Calculated properties

Formula & Symmetry & Case & experiment & Functional & Remark & Result \\
\hline
Ag2TlGaO4 & P-3m1 & - & - & MACE-MPA-0 (machine-learned potential) & - & formation energy -0.91 eV per atom \\
rhombohedral zirconium disulfide & No. 166 & -1% biaxial strain parallel to (0001) & unstrained ZrS2 (P-3m1): band gap = 1.82 eV & HSE06+D3(BJ) & - & calculated band gap 1.39 eV \\
orthorhombic gallium(II) sulfide & No. 58 & under uniaxial strain of -1% in the [100] direction & GaS (P63/mmc): electronic permittivity = 7.2 (in the basal plane, at 295 K, by far-infrared transmission, on a single crystal); unstrained GaS (P63/mmc): refractive index = 2.715 (at 633 nm) & PBEsol & - & lowest optical phonon at the zone centre (negative if imaginary) 62.20 cm⁻¹; mean electronic relative permittivity 7.476; long-wavelength refractive index (mean over directions) 2.734 \\
monoclinic InAl₃P₂Sb₂ & No. 8 & +2% biaxial strain parallel to (001) & - & LDA & - & energy relative to the unstrained cell 6.807 meV/atom; mean in-plane stress, positive in tension 2.146 GPa \\
monoclinic CuBSSe & No. 9 & - & - & PBEsol+U & - & lowest optical phonon at the zone centre (negative if imaginary) 84.47 cm⁻¹; mean electronic relative permittivity 8.038; long-wavelength refractive index (mean over directions) 2.835 \\
trigonal BaZrN₂O₈ & No. 164 & - & - & r2SCAN & - & volume 13.5 Å³ per atom \\
monoclinic ScInN₂ & No. 8 & - & - & PBEsol & - & lowest optical phonon at the zone centre (negative if imaginary) 97.13 cm⁻¹; mean electronic relative permittivity 6.840; long-wavelength refractive index (mean over directions) 2.615 \\
Ag3VSe4 & P-43m & - & - & PBEsol & - & hole mass (harmonic mean over directions) 0.566 m_e; shear modulus (Hill average) 9.96 GPa; Young's modulus (Hill average) 26.48 GPa; elastic constant C11 48.41 GPa; elastic constant C12 14.68 GPa \\
trigonal ScInAlN₃ & No. 156 & - & - & PBEsol on HSE06 bands+SOC & - & electron mobility at 300 K (mean over directions) 182.5 cm²/(V s); electron mobility at 300 K (in the basal plane) 191.0 cm²/(V s); electron mobility at 300 K (along c) 165.6 cm²/(V s); electron mobility at 300 K (in the strained plane, on average) 191.0 cm²/(V s); electron mobility at 300 K (normal to the strained plane) 165.6 cm²/(V s); hole mobility at 300 K (mean over directions) 86.29 cm²/(V s) \\
tetragonal CaLaRu₂Sn₂ & No. 99 & - & - & HSE06 & without LO-TO splitting & highest zone-center phonon 224 cm⁻¹ \\
rhombohedral potassium niobate & No. 160 & - & KNbO3 (P4mm): volume = 12.98 Å³/atom (diffraction) & r2SCANh & - & volume 12.9 Å³ per atom \\
monoclinic Mg₂Sn₃PbAs₄ & No. 6 & - & - & PBEsol & - & mean distance from Sn to its 3 nearest neighbours 2.758 Å; mean distance from Pb to its 3 nearest neighbours 2.848 Å \\
La2YO3 & P-3m1 & +2.4% biaxial strain in the (0001) plane, other dimensions held & - & rSCAN & - & density of states within about 0.2 eV of the Fermi level 0.458 states/eV per atom; energy relative to the unstrained cell 15.38 meV/atom; mean in-plane stress, positive in tension 6.458 GPa \\
Pd7Ag & Fm-3m & - & - & r2SCAN-L & doubtful & density of states within about 0.2 eV of the Fermi level 1.588 states/eV per atom \\
tetragonal GePtO₄ & No. 109 & - & - & rSCAN & doubtful: it includes the strain energy of another functional's geometry & formation energy -1.25 eV per atom \\
Rb4PdPtSe4 & C2/m & - & - & PBEsol & - & formation energy -0.89 eV per atom \\
monoclinic Ag₄SiGeSe₅S & No. 8 & - & - & LDA & - & calculated band gap 0.00 eV \\
cubic MgYInCu & No. 216 & same cell size and shape as MgYAgCu & - & LAK & - & calculated band gap 0.00 eV \\
rhombohedral AgCuF₆ & No. 148 & - & - & SevenNet-l3i5 (machine-learned potential) & doubtful: it relaxed to a cell whose proportions differ from the given one's by over 8% & formation energy -1.22 eV per atom \\
monoclinic methane & No. 15 & external pressure of 8 GPa & - & PBEsol+D3(BJ) & - & volume 5.3 Å³ per atom \\
hexagonal boron nitride & No. 194 & optimized from the NiAs prototype & BN (hexagonal (layered), P63/mmc): smallest direct gap = 6.42 eV (film, 300 K, photocurrent excitation spectroscopy) & GW (G0W0@PBE) & - & calculated smallest direct gap 5.887 eV \\
monoclinic Ga₂Al₂P₃Sb & No. 5 & same cell size and shape as Ga₂Al₂As₃Sb & - & PET-OMAD-S (machine-learned potential) & without LO-TO splitting & highest zone-center phonon 372 cm⁻¹ \\
rhombohedral Zn₃GaAlSe₆ & No. 160 & - & - & HSE06 & doubtful: the gap is so narrow that the bands may be inverted & hole mass (harmonic mean over directions) 0.239 m_e \\
orthorhombic Cu₂CdSiS₄ & No. 31 & under uniaxial strain of +1.5% in the [010] direction & unstrained Cu2CdSiS4 (Pmn21): volume = 19.24 Å³/atom (diffraction) & r2SCAN & - & volume 19.2 Å³ per atom \\
monoclinic Mo₃W₃Pt₂ & No. 5 & - & - & MACE-MPA-0 (machine-learned potential) & - & volume 15.7 Å³ per atom \\
cubic manganese aluminum & No. 221 & +1.6% biaxial strain parallel to (110) & - & r2SCAN & - & lowest optical phonon at the zone centre (negative if imaginary) 281.9 cm⁻¹ \\
tetragonal MgZn₂SSe₂ & No. 119 & - & - & PBEsol+D3(BJ) & - & electron effective mass 0.14 electron masses \\
Cs2Cu2Cl2IBr & Amm2 & +3% uniaxial strain along [001] & - & DD-RSH-CAM & - & calculated smallest direct gap 5.190 eV \\
B1 indium arsenide & - & -2% biaxial strain parallel to (001) & unstrained InAs (F-43m): volume = 27.79 Å³/atom (diffraction) & HSE06 & - & volume 22.2 Å³ per atom \\
monoclinic Pt₃Pd₆Tl₂Cd & No. 12 & - & - & optB88-vdW & doubtful: it includes the strain energy of another functional's geometry & formation energy -0.12 eV per atom \\
tetragonal CdHg₄S₅ & No. 82 & - & - & PBEsol & - & formation energy -0.29 eV per atom \\
Ga2N & R-3m & - & - & r2SCAN & - & lowest optical phonon at the zone centre (negative if imaginary) 27.44 cm⁻¹ \\